{"compound": "In1 Rh2 Sn2", "space_group": "P-3m1, trigonal", "method": "r²SCAN", "net spin moment [μB per atom]": 0.00}
{"compound": "cubic SrF2", "space_group": "Fm-3m", "experimental value": "thermal conductivity = 10.5 W/(m K) (260 K)", "method": "Boltzmann equation in r2SCAN", "wave-like tunneling fraction of the lattice thermal conductivity at room temperature from the Boltzmann transport equation with r2SCAN [%]": 2, "r2SCAN direction-averaged lattice thermal conductivity κL at room temperature [W/(m·K)]": 10.07, "ratio of maximum to minimum directional lattice thermal conductivity at room temperature from the Boltzmann transport equation with the r2SCAN functional": 1.00, "minimum principal component of κph(300 K) from the BTE at the r²SCAN level [W/(m·K)]": 10.07, "mean ratio of phonon line width to phonon frequency at room temperature (DFT-BTE, r2SCAN) [%]": 2.3}
{"compound": "As1 Na7 Pd4", "space_group": "P3m1, trigonal", "method": "r²SCAN", "solar-weighted absorptance of a planar surface [%]": 40, "Q_LSP (−ε′/ε″) at 633 nm": 0.49, "R(633 nm) [%]": 58, "visible light transmittance of a film 10 nm thick [%]": 43, "633 nm reflectivity contrast between light polarizations [points]": 6, "ratio of the second-largest to the largest principal plasma energy": 1}
{"compound": "KLiZnO2", "space_group": "Pnma", "method": "r²SCAN", "density [g cm⁻³]": 3.50, "signed distance to the hull of all other phases (positive above) [meV/atom]": 49, "atomisation energy per atom [eV per atom]": 3.58}
{"compound": "Ra2Pt", "space_group": "Fd-3m", "method": "r²SCAN", "net spin moment [μB per atom]": 0.00}
{"compound": "Sc3Mg", "space_group": "P63/mmc", "method": "GGA-PBEsol", "formation energy [eV per atom]": 0.02}
{"compound": "Mo1 O8 V2", "space_group": "Cm, monoclinic", "method": "r²SCAN", "formation energy [eV per atom]": -2.30}
{"compound": "As1 Ba1 Ir1", "space_group": "P213, cubic", "method": "r²SCAN", "cell volume per atom [Å³ per atom]": 25.0}
{"compound": "Cd1 Na2 Sb2 Yb1", "space_group": "Pmc21, orthorhombic", "method": "r2SCAN+rVV10", "net spin moment [μB per atom]": 0.00}
{"compound": "Ca6 Ge2 S5 Se3", "space_group": "Pm, monoclinic", "method": "a calculation of effective masses (r2SCAN on HSE06's structure, without spin-orbit coupling)", "remark": "or more", "largest principal value of the conduction-band effective mass tensor [m₀]": 50, "hole effective mass in the heaviest direction [m₀]": 50, "r2SCAN-calculated heaviest directional mass among electrons and holes [m₀]": 50}
{"compound": "Ge1 I4 Li2", "space_group": "Fmm2, orthorhombic", "method": "r²SCAN", "cell volume per atom [Å³ per atom]": 32.2}
{"compound": "BaZnAl2Si", "space_group": "I4mm", "method": "r²SCAN", "density [g cm⁻³]": 4.39, "signed distance to the hull of all other phases (positive above) [meV/atom]": 4, "atomisation energy per atom [eV per atom]": 3.40, "total density of states (TDOS) at EF [per eV per atom]": 0.27}
{"compound": "B1 C1 Sc1", "space_group": "P-6m2, hexagonal", "method": "GGA-PBEsol", "logarithmically averaged phonon energy ħω_log [meV]": 54.3, "twice the first moment of the Eliashberg function α²F(ω) [meV²]": 609}
{"compound": "Ca1 O3 Si1", "space_group": "Cmcm, orthorhombic", "experimental value": "Ca1 O3 Si1 (P-1): volume = 13.36 Å³/atom (diffraction)", "method": "r²SCAN", "cell volume per atom [Å³ per atom]": 13.2}
{"compound": "SrBeSi2", "space_group": "Cmcm", "method": "vdW-DF-cx", "cell volume per atom [Å³ per atom]": 18.2}
{"compound": "Be1 Cd1 O4 Si1", "space_group": "I-4, tetragonal", "method": "r²SCAN", "cell volume per atom [Å³ per atom]": 11.3}
{"compound": "Au1 Er3 Ge1 S7", "space_group": "P63, hexagonal", "method": "PBEsol, for one domain at 0 K", "unsigned longitudinal piezoelectric modulus d in the c direction [pC/N]": 22.9}
{"compound": "antiperovskite Sr3GeO", "space_group": "Pnma, orthorhombic", "method": "r2SCAN+rVV10", "lowest optical phonon frequency at Γ [cm⁻¹]": 34, "frequency of the highest optical mode at the Γ point (LO–TO splitting included) [cm⁻¹]": 371}
{"compound": "Ca1 Te3", "space_group": "P3121, trigonal", "method": "r²SCAN", "net spin moment [μB per atom]": 0.00}
{"compound": "O3 Sr1 Te1", "space_group": "R3c, rhombohedral", "method": "HSE06", "calculated minimum vertical gap between the valence and conduction bands [eV]": 3.85}
{"compound": "NaHgBS3", "space_group": "P-6c2", "method": "r2SCAN+rVV10", "formation energy [eV per atom]": -0.66}
{"compound": "O4 Th1 Ti1", "space_group": "I41/amd, tetragonal", "method": "PET-MAD", "temperature derivative of pressure at constant volume and 300 K from a machine-learned interatomic potential [MPa/K]": 0.37}
{"compound": "rhombohedral Cr2Se3", "method": "r²SCAN", "net spin moment [μB per atom]": 1.20}
{"compound": "Ba1 Si2", "space_group": "R-3m, rhombohedral", "experimental value": "Ba1 Si2 (Pnma): linear thermal expansion coefficient = 8.2 10⁻⁶/K (293 to 923 K)", "method": "PBEsol, quasi-harmonic to first order", "average linear thermal expansion coefficient at room temperature (PBEsol) [ppm/K]": 6.3, "DFT-PBEsol average linear TEC in the range 300–1000 K [ppm/K]": 6.7, "average Grüneisen parameter at room temperature (PBEsol)": 0.66, "(∂P/∂T)_V at room temperature from PBEsol [MPa/K]": 0.95}
{"compound": "B1 SrO", "experimental value": "electronic permittivity = 3.2 (rock-salt)", "method": "r²SCAN", "electronic part of the relative permittivity at the r²SCAN level": 3.52}
{"compound": "Bi1 Lu1 O6 Ra2", "space_group": "Fm-3m, cubic", "method": "HSE06", "calculated electronic band gap [eV]": 3.34}
{"compound": "PbBeSiO4", "space_group": "Cm", "method": "r²SCAN", "κL along the highest-κ direction at room temperature (r2SCAN, BTE) [W/(m·K)]": 4.38, "thermal-conductivity-weighted median phonon mean free path at room temperature from r2SCAN BTE calculations [nm]": 2.8, "κL (avg., isotopically pure, 300 K, r2SCAN-BTE) [W/(m·K)]": 3.39, "4-phonon to total scattering rate ratio for heat-carrying modes (phonon BTE, r2SCAN, 300 K) [%]": 15}
{"compound": "Te1 Th1", "space_group": "Pm-3m, cubic", "experimental value": "density = 10.63 g/cm³ (CsCl type, X-ray density)", "method": "r2SCAN+rVV10", "density [g cm⁻³]": 10.50, "signed distance to the hull of all other phases (positive above) [meV/atom]": -93, "atomisation energy per atom [eV per atom]": 5.71, "total density of states (TDOS) at EF [per eV per atom]": 0.42}
{"compound": "Al1 In1 O3", "space_group": "P63/mmc, hexagonal", "method": "r2SCAN+rVV10 with independent particles and G0W0's gap, where absorption reaches 1 per μm", "remark": "by direct transitions alone, 0.43 eV above the indirect gap", "absorption onset (α = 1 μm⁻¹) [eV]": 5.25}
{"compound": "BaHSCl", "space_group": "C2/m", "method": "rev-vdW-DF2", "density [g cm⁻³]": 3.12, "signed distance to the hull of all other phases (positive above) [meV/atom]": 66}
{"compound": "Be3 F10 K2 Li2", "space_group": "P2/c, monoclinic", "method": "r2SCAN+rVV10", "formation energy [eV per atom]": -3.36}
{"compound": "alpha-BaTi(PO4)2", "method": "r²SCAN", "density [g cm⁻³]": 3.74, "signed distance to the hull of all other phases (positive above) [meV/atom]": -33, "atomisation energy per atom [eV per atom]": 5.99}